We ran PBEsol on Au (space group Im-3m) and found that its bulk modulus is 175 GPa. When Au (fcc, Fm-3m) is measured, the bulk modulus is 166 GPa.
When tetragonal PdHf₂ (space group I4/mmm, No. 139) (on the lattice of Hf2Cu) is calculated with r²SCAN, the density of states within about 0.2 eV of the Fermi level is 0.656 states/eV per atom, the mean Fermi velocity is 4.460 10⁵ m/s, the Drude plasma energy (mean over directions) is 4.827 eV, the Drude plasma energy (in the basal plane) is 4.727 eV, the Drude plasma energy (along c) is 5.020 eV and the resistivity times mean free path, ρλ (mean over directions) is 11.64 10⁻¹⁶ Ω m².
We ran r²SCAN on B1 LaSe and found that its electron-phonon coupling constant λ is 0.457 and its electrons' mean free path at 300 K is 5.481 nm. Measurements on LaSe (Fm-3m) find an electron–phonon coupling constant of 0.42 (by McMillan's formula, quoted in Table S2 with specific-heat data).
When YPd2Sn (space group Fm-3m) is calculated with optB88-vdW, the density of states within about 0.2 eV of the Fermi level is 0.545 states/eV per atom and the mean Fermi velocity is 5.225 10⁵ m/s.
When NbAs (space group P-6m2) is calculated with LDA, the density of states within about 0.2 eV of the Fermi level is 0.205 states/eV per atom, the mean Fermi velocity is 3.342 10⁵ m/s, the shear modulus (Hill average) is 110.3 GPa, the Young's modulus (Hill average) is 275.6 GPa, the elastic constant C11 is 253.8 GPa and the elastic constant C12 is 106.2 GPa.
When rhombohedral ZnSiN₂ (space group R3m, No. 160) (+0.75% biaxial strain in the (0001) plane) is calculated with PBEsol+D3(BJ), the hole mass (harmonic mean over directions) is 0.544 m_e.
We ran PET-OMAD-S (machine-learned potential) on Heusler SnNi₂Lu (space group Fm3̄m, No. 225) and found that its shear modulus (Hill average) is 43.34 GPa, its Young's modulus (Hill average) is 116.7 GPa, its elastic constant C11 is 171.9 GPa, its elastic constant C12 is 103.1 GPa, its elastic constant C44 is 50.57 GPa and its Poisson's ratio (Hill average) is 0.346.
We ran r²SCAN on trigonal InBP₂ (space group P3m1, No. 156) and found that its density of states within about 0.2 eV of the Fermi level is 0.045 states/eV per atom.
We ran PBEsol on beta1-AlCu₃ and found that its density of states within about 0.2 eV of the Fermi level is 0.269 states/eV per atom and its mean Fermi velocity is 11.67 10⁵ m/s.
We ran PBEsol on B1 SrTe (+1.6% biaxial strain in the (001) plane) and found that its calculated smallest direct gap is 2.344 eV. Experimentally, unstrained SrTe (Fm-3m) has a smallest direct gap of 3.6 eV (optical spectroscopy).
We ran PET-OMAD-S (machine-learned potential) on rhombohedral MgHf₂B₆ (space group R3̄m, No. 166) and found that its transverse speed of sound in a polycrystal is 4.693 km/s and its elastic Debye temperature is 720.5 K.
We ran optB88-vdW on cubic Ta (space group Im3̄m, No. 229) (+3% biaxial strain in the (001) plane) and found that its density of states within about 0.2 eV of the Fermi level is 1.447 states/eV per atom, its mean Fermi velocity is 5.440 10⁵ m/s, its Drude plasma energy (mean over directions) is 8.639 eV, its Drude plasma energy (in the basal plane) is 8.345 eV, its Drude plasma energy (along c) is 9.198 eV and its resistivity times mean free path, ρλ (mean over directions) is 4.296 10⁻¹⁶ Ω m². In experiments on unstrained Ta (Im-3m), the plasma energy is 7.2 eV (295 K, Drude fit).